Computed values

formula; symmetry; system; method; remark; result; experimental value
CsCl-type CsAu; Pm-3m; -; BLYP; -; formation energy -0.6 eV per atom; -
orpiment (As2S3); P21/c; -; HSE06+D3; -; formation energy -0.2 eV per atom; formation enthalpy -96.2 kJ/mol (orpiment, 298.15 K)
alpha-TiAu; -; -; AM05; -; cell volume per atom 16 Å³ per atom; TiAu (Pm-3m): volume 17.23 Å³/atom (diffraction)
NbFeSb; F-43m; -; DFT (PBEsol); -; net magnetic moment μ 0.0 μ_B/atom; -
ThOTe; P4/nmm; -; DFT (PBE); -; unit-cell edge length c 7.715 angstrom; a = 4.12, c = 7.56 Å (PbFCl type, X-ray diffraction)
rock-salt ScN; Fm-3m; -; DFT (PBE); -; formation energy -1.9 eV per atom; formation enthalpy -75 kcal/mol (298 K)
α-VIr; -; -; vdW-DF2; -; cell volume per atom 15 Å³ per atom; volume 13.67 Å³/atom (diffraction)
cubic SrTiO3; Pm-3m; -; DFT (PBEsol); the highest of several; LO phonon frequency at Γ 764 cm-1; -
ottemannite Sn2S3; -; -; B3LYP; it relaxed far from the starting structure; "a-axis lattice constant 9.800 angstrom; lattice parameter b 3.818 angstrom; unit-cell edge length c 15.653 angstrom"; a = 8.878, b = 3.751, c = 14.02 Å (diffraction, on the paper's own axes)
α-CoI2; -; -; r2SCAN0; -; cell volume per atom 33 Å³ per atom; -
spinel CdFe2O4; Fd-3m; at the r2SCAN+U geometry; G0W0@r2SCAN+U; -; calculated min. direct gap 3.62 eV; CdFe2O4 (alloy, Fd-3m): smallest direct gap 2.1 eV (film, 130 nm, optical absorption)
ZnCo2O4; Fd-3m; -; DFT (PBEsol); -; cell volume per atom 9 Å³ per atom; -
CsBi4Te6; C2/m; -; r2SCAN0; -; formation energy -0.4 eV per atom; -
AuIn2; Fm-3m; -; HSE06 hybrid DFT; -; Debye temperature (ΘD) 175 K; Debye temperature 187 K (CaF2 type, calorimetric, from 1.4-4.2 K heat capacity, low-temperature calorimetry)
AlN; F-43m; -; OFR2; without LO-TO splitting; highest-frequency Γ mode without LO–TO splitting 654 cm-1; AlN (F-43m): highest zone-centre phonon 646 cm⁻¹ (film, infrared spectroscopic ellipsometry)
LaVO4; P21/c; on the r2SCAN structure; LAK; -; calculated min. direct gap 4.16 eV; -